{"compound": "Sn₂ScLiO₆", "space_group": "R3", "system": "+2.4% uniaxial strain along [0001]", "method": "N12", "volume per atom [Å3/atom]": 11.5}
{"compound": "CrCuO₂", "space_group": "Cmcm", "system": "at 6 GPa", "method": "AM05+U", "largest on-site spin moment [Bohr magnetons]": 2.912, "observed": "CrCuO2 (R-3m): ordered moment 2.8 μB (for Cr, give or take 0.2, the largest moment of an elliptical helix, at 5 K, by neutron diffraction, on a single crystal)"}
{"compound": "VKBr₆", "space_group": "F4̄3m", "method": "r2SCAN", "crystallographic density D_x [g/cm3]": 3.494, "average nearest-neighbour interatomic distance [angstrom]": 2.586, "a-axis lattice constant [angstrom]": 10.27, "mean Br NN distance [angstrom]": 2.437}
{"compound": "Ruddlesden-Popper SnBa₂O₄", "system": "+0.8% biaxial strain in the (001) plane", "method": "HSE06+BSE", "BSE refractive index at 589 nm": 2.141}
{"compound": "Ga4AlN5", "space_group": "I-4", "method": "LDA", "orientationally averaged effective hole mass (harmonic average) [m_0]": 0.458}
{"compound": "Ba2NiN2", "space_group": "Fmmm", "method": "HSE06", "total magnetic moment per atom [μ_B/atom]": 0.00}
{"compound": "MgCdZnSe2S", "space_group": "C2", "method": "r2SCAN", "orientationally averaged effective hole mass (harmonic average) [m_0]": 0.426, "largest normal-mode wavenumber at the simulation cell's Brillouin-zone center [cm-1]": 341.8, "mixing energy relative to MgCdZnS₃ and MgCdZnSe₃ in the Imm2 structure [meV per atom]": 7.167}
{"compound": "RhZr₂Hf", "space_group": "P4/mmm", "method": "r2SCAN", "remark": "without LO-TO splitting", "top zone-centre optical mode [cm-1]": 199}
{"compound": "AgNi₂Ge", "space_group": "P4/mmm", "method": "PBEsol", "compression modulus [GPa]": 173}
{"compound": "Mg2Zr3O8", "space_group": "C2/m", "method": "HSE06", "remark": "doubtful", "orientationally averaged effective hole mass (harmonic average) [m_0]": 1.746}
{"compound": "TiB", "space_group": "P2₁/m", "method": "PBEsol+DMFT", "largest screened d-shell local moment in the paramagnetic phase [Bohr magnetons]": 0.092, "maximum instantaneous local moment of a d shell [Bohr magnetons]": 1.574, "mass enhancement m*/m": 1.138}
{"compound": "Ga₅As₄Sb", "space_group": "Cm", "method": "r2SCAN", "remark": "without LO-TO splitting", "top zone-centre optical mode [cm-1]": 262}
{"compound": "BaMgZrSe4", "space_group": "P4/nbm", "system": "+1.6% biaxial strain in the (001) plane", "method": "PBEsol", "remark": "without LO-TO splitting", "top zone-centre optical mode [cm-1]": 333}
{"compound": "Ca₄Cu₄As₂BiSb", "space_group": "Imm2", "method": "r²SCAN+SOC", "density of states within about 0.4 eV of the Fermi energy [states/eV per atom]": 0.239}
{"compound": "β-brass (ZnCu)", "method": "PBEsol", "Poisson's ratio from the Hill-averaged bulk and shear moduli": 0.375, "observed": "Poisson's ratio 0.356 (298 K, adiabatic, Hill average of single-crystal elastic constants, ultrasonic)"}
{"compound": "InTa₃", "space_group": "P4/mmm", "system": "-1.2% biaxial strain in the (100) plane", "method": "PBEsol", "volume per atom [Å3/atom]": 18.2}
{"compound": "GaAl₃", "space_group": "Pm3̄m", "method": "HSE06", "remark": "doubtful: it includes the strain energy of another functional's geometry", "enthalpy of formation [eV/atom]": 0.03}
{"compound": "SiGe₄C", "space_group": "P3m1", "system": "+0.75% uniaxial strain along [1-100]", "method": "PET-MAD-S 1.6 (machine-learned potential)", "total energy per atom referenced to zero strain [meV per atom]": 0.367, "applied uniaxial stress (σ > 0 for tension) [GPa]": 0.899}
{"compound": "V₂TiC", "space_group": "Cmcm", "method": "SevenNet-l3i5 (machine-learned potential)", "remark": "doubtful: it relaxed to a cell whose proportions differ from the given one's by over 8%", "enthalpy of formation [eV/atom]": -0.44}
{"compound": "AlCd₂NO₂", "space_group": "Cmc2₁", "method": "r²SCAN+D3(BJ)", "theoretical E_g [eV]": 1.19}
{"compound": "TiZr₂Mg", "space_group": "P4/mmm", "method": "EAM (force field)", "lowest optical-branch frequency at the BZ center (negative for an imaginary mode) [cm-1]": 92.37}
{"compound": "YBO₃", "space_group": "P2₁/m", "method": "PBEsol", "volume per atom [Å3/atom]": 11.0, "observed": "YBO3 (Cmcm): volume 10.89 Å³/atom (diffraction)"}
{"compound": "AgSc2AsSe2", "space_group": "I-4m2", "method": "vdW-DF3-opt2", "volume per atom [Å3/atom]": 27.5}
{"compound": "B₅N₃P₂", "space_group": "Imm2", "method": "r2SCAN", "orientationally averaged effective hole mass (harmonic average) [m_0]": 0.356, "shear modulus (VRH average) [GPa]": 240.5, "aggregate Young's modulus Y (VRH) [GPa]": 546.5, "Poisson's ratio from the Hill-averaged bulk and shear moduli": 0.136, "empirically estimated Vickers hardness [GPa]": 36.31}
{"compound": "CaNi2AgZn2", "space_group": "P-3m1", "system": "on the lattice of CaAu2AgZn2", "method": "r²SCAN+rVV10", "density of states within about 0.2 eV of the Fermi energy [states/eV per atom]": 0.552}
{"compound": "Ga₅InP₅Sb", "space_group": "P3m1", "system": "+1.2% biaxial strain in the (0001) plane", "method": "SevenNet-0 (machine-learned potential)", "lowest optical-branch frequency at the BZ center (negative for an imaginary mode) [cm-1]": 30.71}
{"compound": "Zn₃MgS₂Se₂", "space_group": "C2", "method": "HSE06", "remark": "doubtful: it includes the strain energy of another functional's geometry", "mixing energy relative to Mg₂SSe and Zn₂SSe in the I4̄2d structure [meV per atom]": 6.231}
{"compound": "LiAg5In2Al4Se12", "space_group": "I-4", "method": "PBEsol", "largest normal-mode wavenumber at the simulation cell's Brillouin-zone center [cm-1]": 372.9, "mixing energy relative to Ag₃InAl₂Se₆ and Li₃InAl₂Se₆ in the I4̄ structure [meV per atom]": -1.626, "orientationally averaged effective hole mass (harmonic average) [m_0]": 0.368}
{"compound": "CaYAgGa", "space_group": "F-43m", "method": "HSE06", "theoretical E_g [eV]": 0.00}
{"compound": "V₄Ti₂CN₅", "space_group": "P3m1", "system": "on the lattice of Ti2W4CN5", "method": "r2SCAN", "total magnetic moment per atom [μ_B/atom]": 0.22}
{"compound": "Au2AgZn", "space_group": "P4/mmm", "system": "at 3 GPa", "method": "HISS", "lowest optical-branch frequency at the BZ center (negative for an imaginary mode) [cm-1]": 71.67}
{"compound": "Hg₄SSe₃", "space_group": "Pm", "method": "HISS", "volume per atom [Å3/atom]": 27.9}